Calculated properties

1. (211) cubic intermetallic Nb6NiAl surface in Pm-3, no. 200: r²SCAN vacuum work function 4.0 eV
2. cubic titanium manganese carbide (Ti3Mn3C) in Fd-3m, no. 227: PBEsol formation energy from the elements -0.4 eV/atom
3. triclinic Fe7Si3O18H8 in P1, no. 1: derived from the RPA on the spins' coupling (on r2SCAN+U's orbitals) EFM − E_AFM for the lowest antiparallel configuration (RPA) 25 meV per magnetic atom
4. orthorhombic intermetallic Ba2LaAg2 in Cmcm, no. 63: r²SCAN cell volume per atom 37 A^3/atom
5. monoclinic calcium copper tin sulfide (CaCuSnS2) in P21/m, no. 11: r²SCAN ρ 4.41 g/cm3, E_hull (compound itself excluded from the hull) 52 meV atom⁻¹, cohesive energy (E_coh) 4.16 eV/atom, N(EF) 0.09 per eV per atom
6. Rh in Fm-3m, (111) surface: RPBE H adsorption energy (RPBE) -0.43 eV
7. TaVRu2 in I4/mmm: PBEsol maximum magnetic moment on an individual atom 0.34 μ_B, magnetic polarization J 0.00 T, absolute spin polarisation at the Fermi level 0.00 %, energy of the lowest non-ferromagnetic order relative to the ferromagnetic state -23 meV per magnetic atom
8. tetragonal titanium nitride (Ti5N4) in I4/m, no. 87, no spin: r²SCAN compression modulus 242 GPa
9. trigonal Mg9SiSb2N2 in P-3m1, no. 164: r2SCAN+rVV10 cell volume per atom 17 A^3/atom
10. orthorhombic Be4SiO3N2 in Cmc21, no. 36: HSE06 computed minimum direct band gap 7.72 eV
11. NbGe3 in Cmce, no spin: r²SCAN cell volume per atom 19 A^3/atom
12. tetragonal intermetallic Na2MgPb in P4/nmm, no. 129: r²SCAN computed bandgap 0.0 eV [measured: Na2MgPb (P63/mmc): band gap 0 eV (metallic, no gap)]
13. Cu2FeAlTe4 in P-4m2, (103) surface: r²SCAN (remark: may be polar) specific surface energy 0.3 J/m²
14. orthorhombic lanthanum nickel selenide (La2Ni2Se5) in Pbam, no. 55: r2SCAN+rVV10 ρ 6.38 g/cm3, E_hull (compound itself excluded from the hull) 200 meV atom⁻¹, cohesive energy (E_coh) 4.80 eV/atom, N(EF) 0.11 per eV per atom
15. SnReCl6 in P-31c: HSE06 computed minimum direct band gap 2.22 eV
16. monoclinic BeGe2P2 in P21, no. 4: r2SCAN+rVV10 computed bandgap 0.7 eV